Within r2SCAN, ordered Na0.25Cs0.75H (Pmmm, No. 47) is found to have a V/N of 28 A^3/atom.

Within r2SCAN, GeSb2Se2Te2 (Imm2, No. 44) (at 0.5 GPa) is found to have a unit-cell parameter a of 5.780 Å, a b-axis lattice constant of 6.008 Å, a unit cell dimension c of 11.98 Å, a ρ of 5.823 g/cc, a mean nearest-neighbor separation of 2.688 Å and a shortest center-to-vertex distance in the Se coordination polyhedron of 2.418 Å.

Within WC, FePt (Pm-3m) (remark: not the ground state) is found to have an electronic DOS in a window of about ±0.2 eV centered on the Fermi energy of 1.377 states/eV per atom, an average electron speed at the Fermi level of 3.065 10⁵ m/s, a spin polarisation in the vicinity of the Fermi level of -81.01 % and a largest atomic spin magnetic moment of 3.009 Bohr magnetons. Experiment gives FePt (P4/mmm) an ordered moment of 2.8 μB (for Fe).

Within MACE-MPA-0 (machine-learned potential), Al2CoTa (I-4m2, No. 119) is found to have a C44 of 50.00 GPa and a Hill-averaged Poisson ratio of 0.373.

Ga2In4P3As3 (Cm, No. 8) (+5.4% shear strain between [001] and [010]) was studied in r2SCAN, where its strain-induced change in total energy equals 5.609 meV per atom and its τ equals 1.327 GPa.

Within WC, Li2NbOsO6 (R-3) (remark: doubtful: it includes the strain energy of another functional's geometry) is found to have a formation energy from the elements of -2.0 eV/atom.

CuAl2 (Cmmm) was studied in PW91, where its electronic DOS in a window of about ±0.2 eV centered on the Fermi energy equals 0.351 states/eV per atom.

WN2 (P-6m2) (+2% uniaxial strain along [1-100]) was studied in optB88-vdW, where its calculated smallest valence-to-conduction band gap at the same k-point equals 1.406 eV.